Computed values

r²SCAN predicts that Pd4SbP in Cmc21 has a spectral reflectance R(λ) at 450 nm of 49 %, a spectral reflectance R(λ) at 550 nm of 55 %, a spectral reflectance R(λ) at 633 nm of 59 % and a spectral reflectance R(λ) at 650 nm of 58 %.

r²SCAN predicts that LaPd4Zn6 in P-6m2 has a width of the energy range where the principal components of Re ε differ in sign of 0.00 eV and a mean imaginary dielectric constant ε₂ due to interband transitions at wavelengths of 800 to 2500 nm of 69.

r²SCAN gives YNiGa3 in I-4m2 a product of resistivity and electron mean free path along the least favourable axis of 14.0 ×10⁻¹⁶ Ω m².

r²SCAN predicts that Ti3Rh2Zn in P-3m1 has a DOS at the Fermi level of 0.79 per eV per atom.

r²SCAN predicts that Ni6RhIr in P-6m2 has an interband contribution to ε2 at 3 eV of 14 and an interband contribution to ε2 at 5 eV of 5.0.

r²SCAN gives Mg2Pd4Pt2B in I4/mmm a lightness (L*) of 83, a CIELAB red-green coordinate a* of 1, a CIE 1976 b* coordinate of 5 and a chroma C* of 5.

r²SCAN predicts that LaZnAsN in P63mc has an As 4s PDOS per atom integrated over occupied states of 1.7, a band center ε_4s − EF of occupied As states of -10.20 eV, an As 4p PDOS per atom integrated over occupied states of 4.1, a band center ε_4p − EF of occupied As states of -1.77 eV, a N 2p PDOS per atom integrated over occupied states of 4.0 and a band center ε_2p − EF of occupied N states of -1.63 eV.

r2SCAN+U gives Eu2NbVO6 in P21/c a hole effective mass at 17 degrees from the direction perpendicular to the bc plane of 32 m0 and a m* of holes at 17° from the c-axis of 36 m0.

r2SCAN+rVV10 predicts that Ga2BiAs in R3m has a shortest Ga–As bond length of 2.45 angstrom and a shortest Ga–Bi bond length of 2.65 angstrom.

HSE predicts that KLiSnS2 in C2/m has a computed bandgap energy of 2.4 eV.

r²SCAN predicts that La2FePtN in P4/mmm has a La 5d PDOS at EF (states/eV/La atom) of 0.61, a La 4f PDOS at EF (states/eV/La atom) of 0.075, a Fe 3d PDOS at EF (states/eV/Fe atom) of 0.60, a Pt 5d PDOS at EF (states/eV/Pt atom) of 0.25 and a N 2p PDOS at EF (states/eV/N atom) of 0.043.

r²SCAN gives Ca2Ag3AuAl4 in P-4m2 a product of resistivity and electron mean free path along the least favourable axis of 22.6 ×10⁻¹⁶ Ω m².

r2SCAN+rVV10 predicts that Bi2Se in P-3m1 (remark: elastically unstable) has a C11 of 46.3 GPa, a C12 of 34.7 GPa, a C13 of 35.2 GPa, a C33 of 59.3 GPa, a C44 of 0.2 GPa and a C14 of -5.0 GPa.

HSE gives Ti4SnON2 in P-6m2 a computed bandgap energy of 0.0 eV.

r²SCAN predicts that ScPaVO6 in C2 has a V 3d PDOS per atom integrated over occupied states of 2.9, a normalized first moment of the occupied V 3d projected density of states about the VBM of -3.79 eV, an O 2p PDOS per atom integrated over occupied states of 4.8 and a normalized first moment of the occupied O 2p projected density of states about the VBM of -3.80 eV.

r2SCAN+rVV10 gives SrLa6Te8 in Fm-3m a band center ε_5p − EF of occupied Te states of -3.48 eV.

r2SCAN+rVV10 gives AuSn4As3 in R3m an avg. Bader charge (Au) of -0.76 e, an avg. Bader charge (Sn) of 0.70 e and an avg. Bader charge (As) of -0.69 e.

r2SCAN+U predicts that Na2Cu3Ge4O12 in P-1 has a volume per atom of 12 Å³ per atom. In the lab, it shows a volume of 12.12 Å³/atom (298 K, diffraction).

r²SCAN gives CsClF6 in R-3m an effective mass of conduction electrons within the a–b plane of 2.2 m0 and an effective electron mass in the c direction of 36 m0.

r²SCAN gives NiTe2 in Pa-3 a DOS at the Fermi level of 0.16 per eV per atom.

r²SCAN predicts that Ba2Ag2Al3 in C2/m has an unscreened plasma energy of the conduction electrons of 3.41 eV, a smallest principal Drude plasma energy ħω_p of 1.56 eV, a first (lowest) plasmon energy of 9.13 eV, a plasmonic FOM (−Re ε/Im ε) at 633 nm of 0.45, an αs (opaque sample) of 44 % and a visible light transmittance of a 10 nm film of 45 %.

r²SCAN predicts that Ca4ZrN4 in P-1 has a compression modulus of 93 GPa.

r²SCAN predicts that La5In2Ge2 in Cmce has a total magnetic moment per atom of 0.0 Bohr magnetons per atom.

r²SCAN predicts that MoNi2Ir in I-4m2 has a DOS at the Fermi level of 0.78 per eV per atom.